[PBE] rhombohedral zinc tin trioxide (ZnSnO3) (space group R32, #155), (0001) in-plane biaxial strain of -3.6%: CBM effective mass = 0.19 mₑ
[PBE0@PBE] trigonal CaO2Zn (space group P3m1, #156), (0001) in-plane biaxial strain of +1%: calculated Eg = 4.66 eV
[r2SCAN] tetragonal Ge2SiSn (space group P-4m2, #115), (100) in-plane biaxial strain of +1.5%: DOS within ~0.2 eV of EF = 0.017 states/eV per atom
[PET-MAD-S 1.6 (machine-learned potential)] trigonal Al3B2InN6 (space group P3m1, #156): enthalpy of formation = -0.85 eV per atom
[PBEsol] CuGaSe2 (space group P63/mmc), +3% biaxial strain in the (0001) plane: energy relative to the unstrained structure = 10.84 meV/atom, average in-plane stress (tensile positive) = 2.474 GPa
[PBEsol] tetragonal CoFeNi (space group I4mm, #107): a-axis lattice constant = 2.455 Å, c-axis length = 10.63 Å, volumetric mass density = 8.999 g/cm³, average nearest-neighbor distance = 2.450 Å
[PBEsol] MgSiAs2 (space group Pna21): calculated Eg = 1.34 eV; vs measured: MgSiAs2 (I-42d): optical gap 1.83 eV (at an unstated temperature)
[PBE+U] orthorhombic Cd2FeO8V2 (space group Cmce, #64): magnetic moment per atom = 0.31 Bohr magnetons per atom
[r2SCAN] trigonal Al2AsBi (space group P3m1, #156): c33 = 125.2 GPa, c44 = 25.51 GPa, Poisson's ratio (Hill) = 0.262, polycrystalline longitudinal sound velocity = 4.413 km/s, transverse acoustic velocity vT in polycrystalline form = 2.506 km/s, Debye temperature derived from elastic moduli = 275.6 K
[revPBE] A15 triniobium aluminide (space group Pm-3n, #223): DOS within ~0.2 eV of EF = 1.458 states/eV per atom
[WC] rhombohedral PbS2Zn (space group R-3m, #166): enthalpy of formation = -0.66 eV per atom
[r2SCAN] rhombohedral Si13Sn (space group R3, #146), same cell size and shape as GeSi13: c33 = 210.1 GPa, c44 = 59.11 GPa, Poisson's ratio (Hill) = 0.242, polycrystalline longitudinal sound velocity = 8.239 km/s, transverse acoustic velocity vT in polycrystalline form = 4.806 km/s, Debye temperature derived from elastic moduli = 581.5 K
[PBEsol] CdSn3O4 (space group Pmm2) (remark: doubtful): DOS within ~0.2 eV of EF = 0.104 states/eV per atom
[revPBE] HgZnGa4S8 (space group C2), at 1.5 GPa: CBM effective mass = 0.22 mₑ
[PBE] La2ScAlO6 (space group R-3), +1.6% biaxial strain in the (0001) plane: lattice strain perpendicular to the (0001) planes = -0.971 %
[PET-OMat-S (machine-learned potential)] tetragonal N4PbSi2 (space group I-42d, #122): cell volume per atom = 12.1 Å3/atom